HfZrW2N4 (P-6m2), (2,2) superlattice by GGA-PBEsol => density ρ 13.24 g/cc, average distance from each atom to its closest neighbor 2.192 Å, cell length a 2.925 Å, c lattice constant 23.47 Å, average bond length from Hf to its 6 closest atoms 2.313 Å, average bond length from Zr to its 6 closest atoms 2.353 Å
Cd2SeSO8 (Amm2), (1,1) superlattice by GGA-PBE => density ρ 4.415 g/cc, average distance from each atom to its closest neighbor 1.696 Å, cell length a 7.356 Å, b 5.560 Å, c lattice constant 8.530 Å, average bond length from S to its 4 closest atoms 1.496 Å
ZnCdSe2 (P3m1) by GGA-PBE => density ρ 5.230 g/cc, average distance from each atom to its closest neighbor 2.538 Å, cell length a 4.207 Å, c lattice constant 6.954 Å, average bond length from Zn to its 4 closest atoms 2.529 Å
SnGeSi6 (P3m1), (2,2) superlattice by GGA-PBEsol => density ρ 3.412 g/cc, average distance from each atom to its closest neighbor 2.391 Å, cell length a 3.936 Å, c lattice constant 26.11 Å, average bond length from Sn to its 4 closest atoms 2.524 Å, average bond length from Ge to its 4 closest atoms 2.411 Å
TaNbW2Mo2 (Amm2), 1 + 1 superlattice by DFT-LDA => density ρ 14.54 g/cc, average distance from each atom to its closest neighbor 2.703 Å, cell length a 3.162 Å, b 4.497 Å, c lattice constant 13.39 Å, average bond length from Ta to its 8 closest atoms 2.757 Å
Ga3AlSb2As2 (Amm2), 1 + 1 superlattice by r²SCAN => density ρ 5.059 g/cc, average distance from each atom to its closest neighbor 2.528 Å, cell length a 4.183 Å, b 8.358 Å, c lattice constant 11.82 Å, average bond length from Sb to its 4 closest atoms 2.622 Å
calcite-type InBO3 (R-3c) by GGA-PBEsol => density ρ 5.484 g/cc, average distance from each atom to its closest neighbor 1.540 Å, cell length a 4.856 Å, c lattice constant 15.45 Å, average bond length from In to its 6 closest atoms 2.171 Å; vs lab value: a = 4.823, c = 15.456 Å (calcite type)
PtPdSe4 (P2/m) by PBE+D3(BJ) => density ρ 8.741 g/cc, average distance from each atom to its closest neighbor 2.518 Å, cell length a 4.764 Å, b 3.768 Å, c lattice constant 6.535 Å, ∠(a, c) of the conventional cell 90.31 deg
Cu6PdRhN2 (P4/mmm), (2,2) superlattice by GGA-PBE => density ρ 8.816 g/cc, average distance from each atom to its closest neighbor 2.097 Å, cell length a 3.875 Å, c lattice constant 15.52 Å, average bond length from Pd to its 12 closest atoms 2.747 Å, average bond length from Rh to its 12 closest atoms 2.736 Å
HfTiZr2N4 (P-6m2), (3,3) superlattice by GGA-PBE => density ρ 8.449 g/cc, average distance from each atom to its closest neighbor 2.240 Å, cell length a 3.127 Å, c lattice constant 32.36 Å, average bond length from Hf to its 6 closest atoms 2.259 Å, average bond length from Ti to its 6 closest atoms 2.202 Å
Cd3STe2 (Imm2) by GGA-PBEsol => density ρ 5.619 g/cc, average distance from each atom to its closest neighbor 2.625 Å, cell length a 4.438 Å, b 13.33 Å, c lattice constant 6.239 Å, average bond length from Te to its 4 closest atoms 2.801 Å
HfTiCN (P-6m2), (4,4) superlattice by DFT-LDA => density ρ 9.942 g/cc, average distance from each atom to its closest neighbor 2.161 Å, cell length a 3.072 Å, c lattice constant 20.63 Å, average bond length from N to its 6 closest atoms 2.202 Å, average bond length from C to its 6 closest atoms 2.186 Å
HfTiSe2S2 (P3m1) by r²SCAN+D3(BJ) => density ρ 5.619 g/cc, average distance from each atom to its closest neighbor 2.521 Å, cell length a 3.587 Å, c lattice constant 11.89 Å, average bond length from S to its 3 closest atoms 2.474 Å
IrNiPtCu3 (P3m1), 1 + 1 superlattice by GGA-PBE => density ρ 13.37 g/cc, average distance from each atom to its closest neighbor 2.594 Å, cell length a 2.671 Å, c lattice constant 12.80 Å, average bond length from Pt to its 12 closest atoms 2.695 Å, average bond length from Ni to its 12 closest atoms 2.614 Å
K4BrClI2 (P21/m), 2 + 2 superlattice by DFT-LDA => density ρ 3.171 g/cc, average distance from each atom to its closest neighbor 3.182 Å, cell length a 8.001 Å, b 4.593 Å, c lattice constant 15.22 Å, ∠(a, c) of the conventional cell 100.3 deg
FePtNi2 (Pmm2) by GGA-PBEsol => density ρ 12.81 g/cc, average distance from each atom to its closest neighbor 2.501 Å, cell length a 3.606 Å, b 3.660 Å, c lattice constant 7.236 Å, average bond length from Pt to its 12 closest atoms 2.602 Å
SrCaH4 (P4/nmm), (2,2) superlattice by GGA-PBEsol => density ρ 2.515 g/cc, average distance from each atom to its closest neighbor 2.403 Å, cell length a 3.940 Å, c lattice constant 11.21 Å, average bond length from Ca to its 8 closest atoms 2.373 Å, average bond length from Sr to its 8 closest atoms 2.463 Å
Ag2InSn (P2/m), (1,1) superlattice by GGA-PBEsol => density ρ 9.049 g/cc, average distance from each atom to its closest neighbor 2.919 Å, cell length a 4.860 Å, b 3.268 Å, c lattice constant 5.634 Å, ∠(a, c) of the conventional cell 112.8 deg
Zr2HfCN2 (I4/mmm) by GGA-PBE => density ρ 9.034 g/cc, average distance from each atom to its closest neighbor 2.293 Å, cell length a 3.258 Å, c lattice constant 13.89 Å, average bond length from Zr to its 6 closest atoms 2.308 Å
In2AlGaPAs3 (P3m1), (3,3) superlattice by GGA-PBE => density ρ 4.689 g/cc, average distance from each atom to its closest neighbor 2.516 Å, cell length a 4.171 Å, c lattice constant 41.05 Å, average bond length from Ga to its 4 closest atoms 2.514 Å, average bond length from Al to its 4 closest atoms 2.498 Å
Sc2NbVSi4 (Pm), 2 + 2 superlattice by GGA-PBE => density ρ 4.476 g/cc, average distance from each atom to its closest neighbor 2.514 Å, cell length a 6.867 Å, b 3.656 Å, c lattice constant 10.23 Å, ∠(a, c) of the conventional cell 90.06 deg
CuAlO2 (P3m1) by GGA-PBE => density ρ 4.441 g/cc, average distance from each atom to its closest neighbor 1.837 Å, cell length a 3.077 Å, c lattice constant 5.587 Å, average bond length from Al to its 4 closest atoms 1.828 Å; vs lab value: CuAlO2 (rhombohedral, R-3m): density 5.104 g/cm³ (X-ray)
PdPtGeSi (Pm), (2,2) superlattice by GGA-PBE => density ρ 10.46 g/cc, average distance from each atom to its closest neighbor 2.466 Å, cell length a 6.157 Å, b 3.629 Å, c lattice constant 11.43 Å, ∠(a, c) of the conventional cell 90.03 deg
InBr (Cmcm) by GGA-PBEsol => density ρ 5.342 g/cc, average distance from each atom to its closest neighbor 2.988 Å, cell length a 4.470 Å, b 12.03 Å, c lattice constant 4.502 Å, average bond length from Br to its 5 closest atoms 3.172 Å; vs lab value: density 4.96 g/cm³ (orthorhombic, 298 K), a = 4.46, b = 12.39, c = 4.73 Å (diffraction, on the paper's own axes)
Ta2Nb2CN2 (I-4m2), (1,1) superlattice by GGA-PBEsol => density ρ 11.79 g/cc, average distance from each atom to its closest neighbor 2.165 Å, cell length a 4.383 Å, c lattice constant 8.620 Å, average bond length from Nb to its 4 closest atoms 2.190 Å, average bond length from Ta to its 4 closest atoms 2.173 Å
PbHgSTe (P3m1) by r²SCAN => density ρ 6.738 g/cc, average distance from each atom to its closest neighbor 2.777 Å, cell length a 4.289 Å, c lattice constant 8.777 Å, nearest-neighbor distance averaged over Pb atoms 3.013 Å
WGeSi (I4mm) by GGA-PBE => density ρ 10.82 g/cc, average distance from each atom to its closest neighbor 2.650 Å, cell length a 3.287 Å, c lattice constant 8.086 Å, average bond length from W to its 10 closest atoms 2.684 Å
BInP2 (P-4m2) by GGA-PBE => density ρ 4.309 g/cc, average distance from each atom to its closest neighbor 2.188 Å, cell length a 3.593 Å, c lattice constant 5.598 Å, average bond length from B to its 4 closest atoms 2.083 Å
2H-Ag by GGA-PBE => density ρ 10.04 g/cc, average distance from each atom to its closest neighbor 2.918 Å, cell length a 2.918 Å, c lattice constant 4.839 Å, average bond length from Ag to its 12 closest atoms 2.933 Å; vs lab value: a = 2.93, c = 4.79 Å (diffraction); Ag (Fm-3m): density 10.5 g/cm³ (pure)
ZrTiSe4 (P-3m1), 2 + 2 superlattice by PBE+D3(BJ) => density ρ 5.659 g/cc, average distance from each atom to its closest neighbor 2.615 Å, cell length a 3.611 Å, c lattice constant 23.64 Å, average bond length from Ti to its 6 closest atoms 2.569 Å, average bond length from Zr to its 6 closest atoms 2.661 Å
AgYF4 (R-3m) by GGA-PBEsol => density ρ 5.258 g/cc, average distance from each atom to its closest neighbor 2.265 Å, cell length a 3.914 Å, c lattice constant 19.48 Å, average bond length from Ag to its 6 closest atoms 2.511 Å
Y2AlGaN4 (P3m1), 2 + 2 superlattice by GGA-PBEsol => density ρ 4.779 g/cc, average distance from each atom to its closest neighbor 1.999 Å, cell length a 3.491 Å, c lattice constant 21.77 Å, average bond length from Ga to its 4 closest atoms 2.040 Å, average bond length from Al to its 4 closest atoms 2.016 Å